Computed values

With PBEsol, we obtain for RbScTl2Cl6 (R3) an elastic constant C13 of 13.60 GPa, an elastic constant C33 of 14.59 GPa, an elastic constant C44 of 7.00 GPa and a ν_VRH of 0.381.

Calculations on TiTaNbRh (P4mm) with PBEsol yield an elastic constant C13 of 143.3 GPa, an elastic constant C33 of 294.2 GPa, an elastic constant C44 of 85.26 GPa, a ν_VRH of 0.342, a longitudinal acoustic velocity (polycrystalline average) of 5.158 km/s and a transverse wave speed cT in a polycrystalline solid of 2.529 km/s.

With PBEsol, we obtain for LiBeAs (P63mc) an elastic constant C13 of 24.64 GPa, an elastic constant C33 of 147.1 GPa, an elastic constant C44 of 64.75 GPa, a ν_VRH of 0.165, a longitudinal acoustic velocity (polycrystalline average) of 6.427 km/s and a transverse wave speed cT in a polycrystalline solid of 4.070 km/s.

With PBEsol, we obtain for Fe3Al2Si (P63/mmc) an elastic constant C13 of 100.3 GPa, an elastic constant C33 of 384.2 GPa, an elastic constant C44 of 70.04 GPa, a maximum local spin moment of 1.466 μB, a ν_VRH of 0.285 and a longitudinal acoustic velocity (polycrystalline average) of 7.399 km/s.

With PBEsol, we obtain for BaMgAu2 (R-3m) an elastic constant C13 of 28.49 GPa, an elastic constant C33 of 63.96 GPa, an elastic constant C44 of 18.86 GPa, a ν_VRH of 0.300, a longitudinal acoustic velocity (polycrystalline average) of 2.965 km/s and a transverse wave speed cT in a polycrystalline solid of 1.585 km/s.

Calculations on Fe3Pt2Ni5 (P4/mmm) with PBEsol yield an elastic constant C13 of 180.2 GPa, an elastic constant C33 of 294.6 GPa, an elastic constant C44 of 123.6 GPa, a maximum local spin moment of 2.741 μB, a ν_VRH of 0.315 and a longitudinal acoustic velocity (polycrystalline average) of 5.441 km/s.

Calculations on Mn2Fe3Pt2Ni3 (P4mm) with PBEsol (remark: not the ground state) yield an elastic constant C13 of 142.3 GPa, an elastic constant C33 of 314.8 GPa, an elastic constant C44 of 134.9 GPa, a maximum local spin moment of 2.731 μB, a ν_VRH of 0.247 and a longitudinal acoustic velocity (polycrystalline average) of 5.218 km/s.

With PBEsol, we obtain for RbSbTe2 (R3m) an elastic constant C13 of 18.98 GPa, an elastic constant C33 of 48.78 GPa, an elastic constant C44 of 16.99 GPa, a ν_VRH of 0.275, a longitudinal acoustic velocity (polycrystalline average) of 3.016 km/s and a transverse wave speed cT in a polycrystalline solid of 1.680 km/s.

Calculations on La2AsSe (P4/mmm) with PBEsol yield an elastic constant C13 of 20.29 GPa, an elastic constant C33 of 190.8 GPa, an elastic constant C44 of 25.04 GPa, a ν_VRH of 0.267, a longitudinal acoustic velocity (polycrystalline average) of 4.516 km/s and a transverse wave speed cT in a polycrystalline solid of 2.546 km/s.

Calculations on Mg2HgZnS4 (R3m) with PBEsol yield an elastic constant C13 of 43.76 GPa, an elastic constant C33 of 107.1 GPa, an elastic constant C44 of 16.34 GPa and a ν_VRH of 0.358.

With PBEsol, we obtain for Zn6Se5Te (P31m) an elastic constant C13 of 37.07 GPa, an elastic constant C33 of 120.8 GPa, an elastic constant C44 of 22.46 GPa, a ν_VRH of 0.312, a longitudinal acoustic velocity (polycrystalline average) of 4.266 km/s and a transverse wave speed cT in a polycrystalline solid of 2.228 km/s.

With PBEsol, we obtain for Nb2Fe3Al (P63/mmc) an elastic constant C13 of 119.3 GPa, an elastic constant C33 of 354.1 GPa, an elastic constant C44 of 80.71 GPa, a max. Γ phonon freq. (computed cell) of 448.9 cm^-1, a maximum local spin moment of 1.548 μB and a ν_VRH of 0.281.

With PBEsol, we obtain for TaVSi (P-62m) an elastic constant C13 of 173.3 GPa, an elastic constant C33 of 255.2 GPa, an elastic constant C44 of 144.0 GPa, a max. Γ phonon freq. (computed cell) of 465.4 cm^-1, a maximum local spin moment of 0.227 μB and a ν_VRH of 0.294.

Calculations on NbFe4Pt5 (P4/mmm) with PBEsol yield an elastic constant C13 of 179.8 GPa, an elastic constant C33 of 351.5 GPa, an elastic constant C44 of 136.2 GPa, a maximum local spin moment of 2.936 μB, a ν_VRH of 0.297 and a longitudinal acoustic velocity (polycrystalline average) of 4.941 km/s.

With PBEsol, we obtain for VNiGa (I4mm) an elastic constant C13 of 164.7 GPa, an elastic constant C33 of 239.6 GPa, an elastic constant C44 of 134.8 GPa, a ν_VRH of 0.312, a longitudinal acoustic velocity (polycrystalline average) of 6.040 km/s and a transverse wave speed cT in a polycrystalline solid of 3.158 km/s.

With PBEsol, we obtain for CeTi2O6 (P-31m) an elastic constant C13 of 127.0 GPa, an elastic constant C33 of 212.3 GPa, an elastic constant C44 of 51.96 GPa, a ν_VRH of 0.350, a longitudinal acoustic velocity (polycrystalline average) of 7.080 km/s and a transverse wave speed cT in a polycrystalline solid of 3.397 km/s.

Calculations on SrMgZn (P-6m2) with PBEsol yield an elastic constant C13 of 21.10 GPa, an elastic constant C33 of 28.83 GPa, an elastic constant C44 of 16.97 GPa, a ν_VRH of 0.307, a longitudinal acoustic velocity (polycrystalline average) of 3.598 km/s and a transverse wave speed cT in a polycrystalline solid of 1.899 km/s.

Calculations on RaSb2O6 (P-31m) with PBEsol yield an elastic constant C13 of 48.66 GPa, an elastic constant C33 of 104.8 GPa, an elastic constant C44 of 33.44 GPa, a ν_VRH of 0.307, a longitudinal acoustic velocity (polycrystalline average) of 4.745 km/s and a transverse wave speed cT in a polycrystalline solid of 2.503 km/s.

Calculations on LaY2In (I-4m2) with PBEsol yield an elastic constant C13 of 32.72 GPa, an elastic constant C33 of 76.88 GPa, an elastic constant C44 of 31.88 GPa, a ν_VRH of 0.261, a longitudinal acoustic velocity (polycrystalline average) of 3.649 km/s and a transverse wave speed cT in a polycrystalline solid of 2.076 km/s.

With PBEsol, we obtain for ZrAg2In (P4mm) an elastic constant C13 of 105.4 GPa, an elastic constant C33 of 115.8 GPa, an elastic constant C44 of 63.71 GPa, a ν_VRH of 0.381, a longitudinal acoustic velocity (polycrystalline average) of 3.994 km/s and a transverse wave speed cT in a polycrystalline solid of 1.753 km/s.

With r2SCAN, we obtain for YGe2TaO8 (I-4m2) an elastic constant C13 of 135.4 GPa, an elastic constant C33 of 462.9 GPa, an elastic constant C44 of 83.35 GPa, a median energy of optical excitations of 8.993 eV and a ν_VRH of 0.312.

With PBEsol, we obtain for Sr2TiO3F2 (P4/nmm) an elastic constant C13 of 74.16 GPa, an elastic constant C33 of 111.7 GPa, an elastic constant C44 of 36.34 GPa, a ν_VRH of 0.312, a longitudinal acoustic velocity (polycrystalline average) of 5.734 km/s and a transverse wave speed cT in a polycrystalline solid of 2.994 km/s.

With PBEsol, we obtain for Co3Pt4Cu (P4/mmm) an elastic constant C13 of 189.1 GPa, an elastic constant C33 of 322.9 GPa, an elastic constant C44 of 134.1 GPa, a maximum local spin moment of 1.919 μB, a ν_VRH of 0.302 and a longitudinal acoustic velocity (polycrystalline average) of 4.916 km/s.

Calculations on InAl4Sb5 (I-4) with PBEsol yield an elastic constant C13 of 39.01 GPa, an elastic constant C33 of 76.69 GPa, an elastic constant C44 of 34.96 GPa, a ν_VRH of 0.275, an empirically predicted hardness HV of 4.112 GPa and a longitudinal acoustic velocity (polycrystalline average) of 4.378 km/s.

With PBEsol, we obtain for ScFeGe (I4/mmm) an elastic constant C13 of 75.36 GPa, an elastic constant C33 of 190.9 GPa, an elastic constant C44 of 44.40 GPa, a maximum local spin moment of 0.355 μB, a ν_VRH of 0.258 and a longitudinal acoustic velocity (polycrystalline average) of 5.712 km/s. In the lab, ScFeGe (hexagonal Fe2P-type, P-62m) shows an ordered moment of 0.53 μB (single crystal, for Fe, 4 K, single-crystal neutron diffraction).

Calculations on Ag2PdSn (P-6m2) with PBEsol yield an elastic constant C13 of 78.59 GPa, an elastic constant C33 of 140.4 GPa, an elastic constant C44 of 2.79 GPa and a ν_VRH of 0.452.

Calculations on ScVO3 (R-3) with PBEsol yield an elastic constant C13 of 149.7 GPa, an elastic constant C33 of 273.4 GPa, an elastic constant C44 of 83.13 GPa, a maximum local spin moment of 1.538 μB, a ν_VRH of 0.374 and a longitudinal acoustic velocity (polycrystalline average) of 7.914 km/s.

Calculations on SrMgLaIn (P4mm) with PBEsol yield an elastic constant C13 of 28.94 GPa, an elastic constant C33 of 41.49 GPa, an elastic constant C44 of 28.28 GPa, a ν_VRH of 0.282, a longitudinal acoustic velocity (polycrystalline average) of 3.403 km/s and a transverse wave speed cT in a polycrystalline solid of 1.875 km/s.

Calculations on CsRhSe2 (P-3m1) with vdW-DF2 yield an elastic constant C13 of 25.15 GPa, an elastic constant C33 of 79.61 GPa, an elastic constant C44 of 21.32 GPa, a ν_VRH of 0.271, a longitudinal acoustic velocity (polycrystalline average) of 3.650 km/s and a transverse wave speed cT in a polycrystalline solid of 2.044 km/s.

Calculations on BeZn2STe2 (P63mc) with SOGGA yield an elastic constant C13 of 34.71 GPa, an elastic constant C33 of 133.2 GPa, an elastic constant C44 of 23.10 GPa, a ν_VRH of 0.293, a longitudinal acoustic velocity (polycrystalline average) of 4.408 km/s and a transverse wave speed cT in a polycrystalline solid of 2.384 km/s.

Calculations on MgY2CoO6 (R-3) with PBEsol yield an elastic constant C13 of 81.72 GPa, an elastic constant C33 of 262.0 GPa, an elastic constant C44 of 45.92 GPa, a maximum local spin moment of 0.742 μB, a ν_VRH of 0.327 and a longitudinal acoustic velocity (polycrystalline average) of 6.475 km/s.

Calculations on GdPd2Ga3 (P6/mmm) with r2SCAN yield an elastic constant C13 of 84.36 GPa, an elastic constant C33 of 235.5 GPa, an elastic constant C44 of 57.80 GPa, a maximum local spin moment of 7.129 μB, a ν_VRH of 0.293 and a longitudinal acoustic velocity (polycrystalline average) of 4.661 km/s.